DFT results

* C15 ZrMo2: PET-MAD (a learned potential that was trained on r2SCAN), at its own relaxed structure and not DFT's formation energy -0.13 eV atom⁻¹; vs experimental value: formation enthalpy -17.4 kJ/mol (powder, high-temperature direct synthesis calorimetry)
* smithsonite (ZnCO3) in R-3c: SCAN computed smallest direct gap 5.32 eV
* rutile MgF2 in P4_2/mnm: PBE+D3 ε(0) 5.5; vs experimental value: static permittivity 5.5
* orthorhombic Sb2Se3: BEEF-vdW longitudinal acoustic velocity (v_L) 2.12 km s⁻¹, shear sound velocity 1.12 km s⁻¹, Debye temperature 104 K; vs experimental value: Debye temperature 240 K (80 K)
* rhombohedral perovskite CsGeBr3, at the r2SCAN+rVV10 geometry: r2SCAN0 computed band gap E_g 2.30 eV
* tausonite (SrTiO3): revPBE computed smallest direct gap 2.20 eV; vs experimental value: smallest direct gap 3.77 eV (cubic perovskite, single crystal, 300 K, spectroscopic ellipsometry)
* BaLa2In2S7 in Pbam: LAK lattice parameter a 11.842 Å, cell parameter along the b axis 12.704 Å, c 4.125 Å
* Na2SiO3 in Cmc2_1: GGA-PBEsol lattice parameter a 10.556 Å, cell parameter along the b axis 6.101 Å, c 4.819 Å; vs experimental value: a = 10.43, b = 6.02, c = 4.81 Å (diffraction, on the paper's own axes)
* hambergite (Be2(BO3)(OH)): PBE+D3 (remark: of the electrons alone, at long wavelengths) real part of the refractive index 1.63, birefringence magnitude 0.0843; vs experimental value: refractive index 1.59 (hambergite, at 589 nm, mean refractive index), size of the birefringence 0.072 (hambergite, single crystal, at 589 nm, natural mineral)
* HgSO4 in Pmn2_1: HSE06 hybrid DFT computed smallest direct gap 3.70 eV
* K4Si23 clathrate: RPBE volume per atom 21.0 A^3/atom; vs experimental value: volume 20.24 Å³/atom (diffraction)
* jacobsite (MnFe2O4): r2SCANh isotropic modulus of rigidity 66.6 GPa, isotropic modulus of elasticity E 178 GPa, isotropic Poisson ratio ν 0.334, elastic stiffness constant C11 237 GPa, elastic stiffness constant C12 149 GPa, elastic stiffness constant C13 149 GPa